Ge3C in P3m1, +2.4% biaxial strain in the (10-10) plane by rSCAN => average DOS within approximately ±0.2 eV of the Fermi level 0.139 states/eV per atom
Cu3PSb in P-6m2 by DFT-PBEsol => volume 18.4 Å³ per atom
Ga5Al2SbAs6 in R3m, at 8 GPa by MACE-MPA-0 (machine-learned potential) => volume 22.2 Å³ per atom
Y2GaP3 (yttrium gallium phosphide) in P-6m2 by WC (remark: doubtful) => average DOS within approximately ±0.2 eV of the Fermi level 0.294 states/eV per atom
NaYC2O6 in C2 by MACE-MPA-0 (machine-learned potential) => heat of formation -2.28 eV/atom
LaLuAl2O6 (lanthanum lutetium aluminum oxide) in R3, +0.5% biaxial strain in the (0001) plane by DFT-PBE => length of lattice vector a 5.359 Å, c-axis lattice parameter 13.10 Å, mass per unit volume 7.092 g/cm3, average nearest-neighbour interatomic distance 1.993 Å, minimum distance from Al to its nearest neighbors 1.906 Å, longest Al–neighbour distance in the first coordination sphere 1.965 Å
ordered Hf0.25Ti0.75O2 in Cm, +2.4% biaxial strain in the (010) plane by DFT-PBEsol => longest Hf–neighbour distance in the first coordination sphere 2.260 Å, out-of-plane strain ε⊥ for the (010) orientation -1.879 %
L10 NiFe in P4/mmm, +0.5% uniaxial strain along [100] by optB88-vdW => net magnetic moment μ 1.61 μB/atom [lab value: unstrained NiFe (alloy, Fm-3m): saturation moment per atom = 1.64 μB (magnetic induction)]
Eu3AlP3 (europium aluminum phosphide) in Cmce by PBE+U => heat of formation -1.07 eV/atom
ordered InAl0.5Ga0.5S3 in R3 by DFT-PBE => computed direct band gap 0.786 eV
K2Hg3Si2S8 in C2, on the lattice of K2Hg3Ge2S8 by r²SCAN+D3(BJ) => hole conductivity effective mass (directional harmonic mean) 0.828 m_e
Nb3Mo3AgAl in Pmm2, +1.2% uniaxial strain along [010] by DFT-r2SCAN => longest Mo–neighbour distance in the first coordination sphere 3.166 Å, average strain perpendicular to the loading direction -0.297 %